DFT results

Q: What does CAM-B3LYP give for MgZnS2 (P-4m2) (remark: doubtful: differences from other cells or methods may come from unequal k-meshes, smearings or other settings)?
A: The calculated direct band gap is 6.628 eV.

Task: estimate the r2SCAN result for BaCaMgTe3 (Cmcm) ((100) in-plane biaxial strain of -1.5%).
Answer: strain energy per atom 2.309 meV atom⁻¹ and average in-plane stress (tensile positive) -0.723 GPa

Q: What does optB88-vdW give for SrIn5Pd2 (Immm) (remark: doubtful: it includes the strain energy of another functional's geometry)?
A: The ΔEf is -0.45 eV per atom.

Task: estimate the vdW-DF3-opt2 result for K5NCl2 (R-3m).
Answer: near-Fermi-level density of states (DOS, window half-width ≈ 0.2 eV) 0.493 states/eV per atom

Q: What does PBEsol give for Zn5Hg3S8 (P3m1) (on the lattice of Cd5Hg3S8)?
A: The lowest q = 0 optical phonon frequency ν_opt (minus sign if imaginary) is 20.95 cm^-1.

Task: estimate the MACE-MPA-0 (machine-learned potential) result for NbNi2Si3 (Cm).
Answer: atomic volume 14.3 Å^3/atom

Task: estimate the HSE06 result for VP4 (C2/c) ((100)-plane biaxial strain: -2.4%, cell clamped out of plane).
Answer: lowest q = 0 optical phonon frequency ν_opt (minus sign if imaginary) 120.8 cm^-1

Q: What does r2SCAN give for CsY2TlSe4 (P-6m2) ([0001] axis strained uniaxially by +0.5%)?
A: The atomic volume is 30.9 Å^3/atom.

Q: What does r2SCAN give for Zn2Mg2SeTe3 (R3m)?
A: The ΔEf is -0.89 eV per atom.

Task: estimate the HSE06+BSE result for KH2I (Pmmn).
Answer: electron–hole binding energy of the lowest direct excitonic state 1.248 eV, energy of the first bright exciton 3.998 eV and 589 nm refractive index with excitonic contributions included 1.750

Q: What does HSE06 give for GaAl3SbAs3 (R3m) (remark: doubtful: it includes the strain energy of another functional's geometry)?
A: The ΔEf is -0.50 eV per atom.

Q: What does r²SCAN50 give for Mg3Te2Se (Immm)?
A: The calculated band-gap energy is 3.30 eV.

Q: What does PBEsol give for Y3CuZn2 (P-3m1) (remark: without LO-TO splitting)?
A: The highest Γ-point phonon frequency is 162 cm^-1.

Q: What does r2SCAN give for BaFe2Sb2 (I4/mmm) (remark: not the ground state; doubtful: it relaxed to a cell whose proportions differ from the given one's by over 8%)?
A: The atomic volume is 25.1 Å^3/atom.

Q: What does r2SCAN give for Sc2Se3 (Pnma) ((001) in-plane biaxial strain of +4.5%)?
A: The lowest q = 0 optical phonon frequency ν_opt (minus sign if imaginary) is 41.73 cm^-1.

Q: What does LDA give for MgScIrGe (F-43m)?
A: The atomic volume is 15.3 Å^3/atom.

Q: What does r2SCAN give for NaGaSe2S (Cm)?
A: The ΔEf is -0.59 eV per atom.

Task: estimate the r2SCAN result for Sc2AlN3 (Immm) ([001] axis strained uniaxially by -0.5%) (remark: without LO-TO splitting).
Answer: highest Γ-point phonon frequency 643 cm^-1

Q: What does PBEsol give for NaCd2InSe2S2 (Fmm2)?
A: The K0 is 43 GPa.

Q: What does HISS give for orthorhombic BeSiN2?
A: The atomic volume is 8.2 Å^3/atom.
In the lab, it shows a volume of 8.36 Å³/atom (diffraction).

Q: What does LDA give for HfPd6Zn (P4/mmm)?
A: The atomic volume is 14.4 Å^3/atom.

Q: What does Stillinger-Weber (force field) give for 8H-ZnS (P63mc)?
A: The atomic volume is 19.7 Å^3/atom.
Experimentally, ZnS (P63mc) has a volume of 19.71 Å³/atom (8-layer polytype, diffraction).

Task: estimate the LAK result for V2GaC (R-3m).
Answer: ΔEf -0.49 eV per atom

Q: What does HSE06 give for Al3GaP2As2 (Amm2) ([100] axis strained uniaxially by +1.6%)?
A: The calculated direct band gap is 2.048 eV.